Compound, Symmetry, Case, Theory, Remark, Volume per atom [Å³ per atom], observed
YRhPtPd, Pmmm, -, GGA-PBEsol, -, 16, -
orthorhombic PbSn4S2Se3, "Imm2, orthorhombic", under 1 GPa pressure, GGA-PBEsol, -, 25, -
orthorhombic PdV4, "Fmmm, orthorhombic", -, r²SCAN, -, 14, -
tetragonal TlCu2BSe4, "I-4, tetragonal", -, HSE, -, 21, -
half-Heusler HfPdSn, F-43m, -, LAK, -, 22, volume = 20.83 Å³/atom (diffraction)
tetragonal Mo2W4TiTa, "P-4m2, tetragonal", -, r²SCAN, -, 16, -
orthorhombic MoNbZr2N4, "Pmm2, orthorhombic", -, PET-OMat-S (machine-learned potential), -, 11, -
rhombohedral AlInNSb, "R3m, rhombohedral", -, r²SCAN, -, 20, -
tetragonal Ca2KCsSb2, "P4mm, tetragonal", -, DFT-LDA, -, 38, -
AgAlCl4, I-4, -, PET-OMAD-S+D3(BJ) (machine-learned potential), doubtful: it relaxed to a cell whose proportions differ from the given one's by over 8%, 25, -
hexagonal Ti3N, "P6322, hexagonal", -, rev-vdW-DF2, -, 14, -
monoclinic AlIn3Sb2As2, "C2, monoclinic", under 2 GPa pressure, r²SCAN, -, 29, -
trigonal GaInSSe, "P3m1, trigonal", -0.75% (0001) biaxial strain, PET-OMAD-S+D3(BJ) (machine-learned potential), -, 23, -
monoclinic HfZnNa2SeS3, "Cm, monoclinic", -, PET-OMAD-S (machine-learned potential), -, 25, -
orthorhombic VScO4, "Cmcm, orthorhombic", -, PET-OMAD-S (machine-learned potential), -, 13, VScO4 (I41/amd): volume = 11.72 Å³/atom (diffraction)
rhombohedral GeSc2Se4, "R3m, rhombohedral", -, DFT-LDA, -, 22, -